Formula	Symmetry	System	Theory	Remark	Result	observed
Gd₂La₂O₃N	Pm	-	DFT-HSE06	doubtful: the cell and its end members may not have kept one structure	E_mix (ref. GdLaO₂ and GdLaN₂, both R3̄m) -53.36 meV/atom	-
SrMg₂As₂	I4/mmm	-	SCAN	-	formation energy per atom -0.98 eV/atom	-
TaPtCu4	F-43m	-	DFT-r2SCAN	-	formation energy per atom -0.20 eV/atom	-
SrZnAsI	R3̄m	-	r2SCAN+D3(BJ)	-	a 4.311 Å; c-axis lattice parameter 43.99 Å; ρ 4.994 g cm⁻³; average nearest-neighbour interatomic distance 2.867 Å	-
ScRhFeCd	F4̄3m	-	DFT (LDA)	-	magnetic moment 0.42 Bohr magnetons per atom	-
BeCd₂O₃	Imm2	on the lattice of BeZn2O3	PBE0	-	theoretical lowest direct bandgap 2.990 eV	-
In3Al2P4Bi	R3m	-	DFT-PBEsol	-	elastic tensor component C44 26.77 GPa; polycrystalline Poisson's ratio ν (Hill average) 0.298; longitudinal sound velocity vl (polycrystalline) 4.626 km s⁻¹; aggregate shear-wave velocity VS 2.480 km s⁻¹; Debye characteristic temperature from elastic data 280.1 K	-
Ag₃PS₄	I4̄2m	-	r2SCAN+D4+SOC	-	average electron effective mass 0.23 m_0	-
Ga3AlN3Sb	Cm	+2.4% biaxial strain in the (001) plane, other dimensions held	DFT-HSE06	-	elastic strain energy 15.41 meV/atom; average in-plane stress (σxx + σyy)/2 (tensile > 0) 6.756 GPa	-
WRh₆Sn	P4/mmm	-	DFT-HSE06	-	near-Fermi-level density of states (DOS, window half-width ≈ 0.2 eV) 0.381 states/eV per atom	-
ordered Sr₀.₈Ca₀.₂S	I4/mmm	-	DFT-HSE06	-	formation energy per atom -2.32 eV/atom	-
Sc₄SbTe₄	C2/m	-2% uniaxial strain along [001]	r2SCAN+D3(BJ)-ATM	-	near-Fermi-level density of states (DOS, window half-width ≈ 0.2 eV) 0.331 states/eV per atom; elastic strain energy 2.313 meV/atom; uniaxial stress (tension positive) -1.372 GPa	-
La2AgSi3	P-6m2	-	DFT-PBEsol	-	incompressibility 86 GPa	-
MgAu₂ZnAl	P3m1	-	DFT-PBEsol	without LO-TO splitting	highest phonon wavenumber at q = 0 (without LO–TO splitting) 301 cm⁻¹	-
SrMgCu2	R3m	-	DFT-PBEsol	-	formation energy per atom 0.00 eV/atom	-
AuMg₄	I4/mmm	-	MACE-MPA-0 (machine-learned potential)	without LO-TO splitting	highest phonon wavenumber at q = 0 (without LO–TO splitting) 265 cm⁻¹	-
BaAu₂TiTe₄	I222	-	mTASK	-	harmonic mean of the directional hole effective masses 0.514 m_0	-
Tl6Si5	R-3c	-	DFT-r2SCAN	-	V/N 25.8 Å³/atom	-
RhPt	Pm3̄m	-	rVV10	-	formation energy per atom 0.19 eV/atom	-
HfCoGe₂Si₂	R3m	-	DFT-PBEsol	-	wavenumber of the lowest-lying optical phonon at the Brillouin zone centre (negative if imaginary) 111.3 cm⁻¹; phonon-limited in-plane resistivity ρab at 300 K 22.95 uOhm cm; phonon-limited resistivity along the c axis at 300 K 15.51 uOhm cm; λ 0.279; mean free path of electrons at 300 K 9.980 nm	-
NbMoSi4C6	Pmm2	-	MACE-MPA-0 (machine-learned potential)	-	wavenumber of the lowest-lying optical phonon at the Brillouin zone centre (negative if imaginary) 58.94 cm⁻¹	-
BiTaO₄	I4₁/a	-	DFT-HSE06	-	V/N 13.4 Å³/atom	BiTaO4 (Pnna): volume 13.72 Å³/atom (diffraction)
K₂HgSnSe₄	I4̄2m	-1.5% biaxial strain in the (001) plane	PBEsol+D3(BJ)	-	elastic strain energy 2.536 meV/atom; average in-plane stress (σxx + σyy)/2 (tensile > 0) -0.976 GPa	-
NaS	P1̄	-	DFT-r2SCAN	-	a 4.518 Å; unit cell dimension b 4.924 Å; c-axis lattice parameter 5.425 Å; ρ 1.882 g cm⁻³; average nearest-neighbour interatomic distance 2.463 Å	NaS (α, Na2O2 type, P-62m): density 2.01 g/cm³